Simulation summary

According to PBEsol, LiCaMg2 in P4/mmm, No. 123 (+3.6% (001) biaxial strain) has a lowest zone-center optical phonon frequency (negative if imaginary) of 155.0 cm⁻¹. At the PET-OMat-S (machine-learned potential) level, RuCoAl2 in Fm-3m (-2.4% uniaxial strain along [111]) shows a lowest zone-center optical phonon frequency (negative if imaginary) of 209.8 cm⁻¹. According to MACE-MPA-0 (machine-learned potential), HfNbSi in Pnma has a lowest zone-center optical phonon frequency (negative if imaginary) of 81.96 cm⁻¹. According to SCAN, an atomically thin sheet of tin diselenide (in-plane εxx = εyy = +3%) (remark: doubtful: the differences between the cells may be largely numerical noise or rounding) has a lowest zone-center optical phonon frequency (negative if imaginary) of 116.9 cm⁻¹. At the SevenNet-0 (machine-learned potential) level, LuSc3Ga2Al2O12 in R3 (-1.2% uniaxial strain along [0001]) shows a lowest zone-center optical phonon frequency (negative if imaginary) of 114.8 cm⁻¹. According to PBE, strontium titanate in R3m, No. 160 has a lowest zone-center optical phonon frequency (negative if imaginary) of 107.3 cm⁻¹, an average high-frequency dielectric constant of 5.883, a n∞ (orientational average) of 2.425 and an extraordinary minus ordinary refractive index of -0.062. In the lab, SrTiO3 (cubic perovskite, Pm-3m) shows a refractive index of 2.38 (at 633 nm, 298 K). In the lab, SrTiO3 (perovskite, Pm-3m) shows an electronic permittivity of 5.2. In the lab, SrTiO3 (phase not stated) shows a size of the birefringence of 0.0024 (single crystal, fully 18O-substituted, approximate low-temperature maximum, under 1.40 kV/cm along [110], rotating analyzer). At the PET-OMat-S (machine-learned potential) level, NbMoN2 in P-6m2 shows a lowest zone-center optical phonon frequency (negative if imaginary) of 123.3 cm⁻¹. According to r2SCAN+D3(BJ), LiCuS in F-43m, No. 216 (at 4 GPa) has a lowest zone-center optical phonon frequency (negative if imaginary) of 194.2 cm⁻¹ and an average high-frequency dielectric constant of 6.509. At the PBE level, K2ClBr in R-3m, No. 166 (+1.5% axial strain in the [11-20] direction) shows a lowest zone-center optical phonon frequency (negative if imaginary) of 78.80 cm⁻¹. According to PBEsol, CuIn2AsS2 in I-4m2, No. 119 (lattice parameters set to CuIn2SbS2 values) (remark: doubtful: differences from other cells or methods may come from unequal k-meshes, smearings or other settings) has a lowest zone-center optical phonon frequency (negative if imaginary) of 51.24 cm⁻¹. According to PBEsol, α-lithium oxide (+1.6% (111) biaxial strain) has a lowest zone-center optical phonon frequency (negative if imaginary) of 418.5 cm⁻¹ and an average high-frequency dielectric constant of 2.963. Experimentally, unstrained Li2O (Fm-3m) has an electronic permittivity of 2.68 (infrared reflectivity). According to PBEsol, In2Ga3AlSb6 in P3m1, No. 156 has a lowest zone-center optical phonon frequency (negative if imaginary) of 25.04 cm⁻¹. At the MACE-MPA-0 (machine-learned potential) level, a sheet of GeBi2Te4 (+1% biaxial strain in its plane) shows a lowest zone-center optical phonon frequency (negative if imaginary) of 25.41 cm⁻¹. According to PET-MAD-S 1.6 (machine-learned potential), LaPd3Se4 in Pm-3n has a lowest zone-center optical phonon frequency (negative if imaginary) of 12.48 cm⁻¹. According to PBEsol, Hf3TiO8 in P-4m2, No. 115 has a lowest zone-center optical phonon frequency (negative if imaginary) of -162.2 cm⁻¹ and an average high-frequency dielectric constant of 5.963. According to PBE, YScInN3 in P3m1, No. 156 (shear strain of +4.5% between the [11-20] and [1-100] directions) has a lowest zone-center optical phonon frequency (negative if imaginary) of 90.56 cm⁻¹, an average high-frequency dielectric constant of 9.381 and a n∞ (orientational average) of 3.063. According to PBE, CdZnSe2 in R3m, No. 160 has a lowest zone-center optical phonon frequency (negative if imaginary) of 42.75 cm⁻¹. At the SevenNet-l3i5 (machine-learned potential) level, Sr2ZrPbO6 in P4/mmm, No. 123 shows a lowest zone-center optical phonon frequency (negative if imaginary) of -172.9 cm⁻¹. According to PBE, Sc2MgTl in Fm-3m, No. 225 has a lowest zone-center optical phonon frequency (negative if imaginary) of 124.1 cm⁻¹. According to rigid-ion Morse (force field), SnSiO4 in Ima2, No. 46 has a lowest zone-center optical phonon frequency (negative if imaginary) of -89.74 cm⁻¹. At the PBEsol level, Y2ScGaN4 in P4mm, No. 99 (remark: doubtful) shows a lowest zone-center optical phonon frequency (negative if imaginary) of -220.3 cm⁻¹. At the PBEsol level, CdZnS2 in P3m1 (+1% biaxial strain in the (0001) plane, other dimensions held) shows a lowest zone-center optical phonon frequency (negative if imaginary) of 35.78 cm⁻¹. At the PET-OMAD-S (machine-learned potential) level, a sheet of GeSnS4 (on the lattice of GeSnSe4) shows a lowest zone-center optical phonon frequency (negative if imaginary) of 83.19 cm⁻¹. At the PET-OMat-S (machine-learned potential) level, Co2OS in P-6m2 (at 10 GPa) shows a lowest zone-center optical phonon frequency (negative if imaginary) of 150.0 cm⁻¹.